Calculated properties

According to r²SCAN, Zr6MnIn2 in P-62m has an E_f of -0.21 eV atom⁻¹.
According to r²SCAN, NaBO2 in Cmc2_1 (uniaxial strain ∥ [010]: +1.5%) has a strain energy Es of 0.540 meV per atom and a uniaxial stress (+ tensile, − compressive) of 0.946 GPa.
According to r²SCAN+SOC, Sr2PdZn in R3m has an average volume per atom of 33.4 Å³/atom.
According to evGW0@r²SCAN, Ga2Al3P4As in Imm2 (at 4 GPa) has a calculated band-gap energy of 2.10 eV.
According to WC, ordered Sr0.8Ba0.2S in I4/mmm has a hole eff. mass (directional harmonic avg.) of 0.491 m_e.
At the r²SCAN+D3(BJ) level, In2Ga2S3Se in R3m ((0001) in-plane biaxial strain of -1%) shows an average volume per atom of 24.4 Å³/atom.
At the r²SCAN+rVV10 level, LaPtCu2 in R3m shows an E_f of -0.51 eV atom⁻¹.
At the r²SCAN level, ZnGePAs in R3m shows a cell parameter a of 3.927 Å, a cell parameter along the c axis of 19.22 Å, a density of 4.734 g/cc and a mean NN distance of 2.342 Å.
At the HSE06 level, Pt5SnSb in P4/mmm shows a density of states N(E) averaged over approximately EF ± 0.2 eV of 0.313 states/eV per atom.
According to HSE06, MgPb2SSe2 in P3m1 has a calculated band-gap energy of 0.81 eV.
According to HSE06, SrCuAl3 in Fmm2 has a density of states N(E) averaged over approximately EF ± 0.4 eV of 0.320 states/eV per atom and a highest phonon frequency at q = 0 for the cell used in the calculation of 315.6 cm-1.
According to MACE-MPA-0 (machine-learned potential), Cr3PtN in Pm-3m (remark: not the ground state) has an E_f of -0.38 eV atom⁻¹.
According to OFR2, MgSc2Sn in P4/mmm has an E_f of -0.44 eV atom⁻¹.
According to PBEsol, Mo2Ru4AgAl in R-3m (remark: without LO-TO splitting) has a highest phonon wavenumber at q = 0 (without LO–TO splitting) of 366 cm-1.
At the HSE06 level, SrPb4Se5 in Immm shows an E_f of -0.94 eV atom⁻¹.
According to PBEsol, La4P3Se in I4/mmm has an electron-phonon resistivity at 300 K of 24.1 uOhm cm.
According to r²SCAN, Lu3S2 in R-3m has a minimum optical phonon frequency ω_min at the Γ point (imaginary modes negative) of 77.94 cm-1.
According to PBEsol, Ba2GaVO6 in Fm-3m (remark: without LO-TO splitting) has a highest phonon wavenumber at q = 0 (without LO–TO splitting) of 723 cm-1.
According to vdW-DF3-opt2, ZnAsP in I212121 has an electron band mass of 0.21 m_e.
According to r²SCAN, CsRbSrSe2O8 in R3m (remark: doubtful: the cell and its end members may not have kept one structure) has a ΔE_mix vs. R-3m Rb2SrSe2O8 and R-3m Cs2SrSe2O8 of 4.191 meV per atom.
At the LAK level, CrPb4 in Im-3m (remark: not the ground state) shows a density of states N(E) averaged over approximately EF ± 0.2 eV of 0.518 states/eV per atom, a spin polarization around the Fermi energy of 48.71 % and a maximum spin magnetic moment on a single atom of 3.676 Bohr magnetons.
At the HSE06 level, CuInAl2Ga2O8 in Imm2 (remark: doubtful: it includes the strain energy of another functional's geometry) shows an E_f of -2.14 eV atom⁻¹.
According to vdW-DF-cx+U, CuCrO2 in Cmcm (uniaxial strain ∥ [100]: +3%) has a maximum spin magnetic moment on a single atom of 2.970 Bohr magnetons. Measurements on CuCrO2 (R-3m) find an ordered moment of 2.8 μB (for Cr, give or take 0.2, the largest moment of an elliptical helix, at 5 K, by neutron diffraction, on a single crystal).
At the r²SCAN level, Cd2Mg2SeTe3 in P3m1 ([1-100]–[11-20] shear strain: +1.5%) shows a minimum optical phonon frequency ω_min at the Γ point (imaginary modes negative) of 24.76 cm-1, a mean electronic dielectric constant ε∞ of 5.861 and a long-wavelength index of refraction (isotropic average) of 2.421.
According to LAK, CaInGeH in P3m1 has an E_f of -0.33 eV atom⁻¹.
According to r²SCAN, corundum-type V2O3 in R-3c (uniaxial strain ∥ [0001]: +2.4%) has an average volume per atom of 10.1 Å³/atom. When unstrained V2O3 (R-3c) is measured, the volume is 9.86 Å³/atom (diffraction).
According to LDA, AgIn2AsS2 in I-4m2 (remark: without LO-TO splitting) has a highest phonon wavenumber at q = 0 (without LO–TO splitting) of 300 cm-1.
According to PET-MAD-S 1.6 (machine-learned potential), Hf2ZnGa in P4/mmm has an average volume per atom of 17.9 Å³/atom.
At the mBEEF level, Ru3Pt2Ni in P4/mmm ((100) in-plane biaxial strain of +0.75%) shows a density of states N(E) averaged over approximately EF ± 0.2 eV of 1.119 states/eV per atom, a strain energy Es of 2.654 meV per atom and a ⟨σ∥⟩ (tension positive) of 3.859 GPa.
According to r²SCAN, ordered ZnSe0.125Te0.875 in P3m1 has a minimum optical phonon frequency ω_min at the Γ point (imaginary modes negative) of 21.35 cm-1.
At the PBEsol+DMFT level, Hf3TiCN3 in Pmmm shows a largest long-lived d-shell local moment in the paramagnetic state of 0.172 Bohr magnetons, a maximum instantaneous local moment of a d shell of 1.448 Bohr magnetons and a quasiparticle mass enhancement of 1.157.
At the PBEsol level, ordered NbAs0.25P0.75 in C2 (biaxially strained by +1.5% in the (001) plane, cell otherwise fixed) (remark: without LO-TO splitting) shows a highest phonon wavenumber at q = 0 (without LO–TO splitting) of 384 cm-1.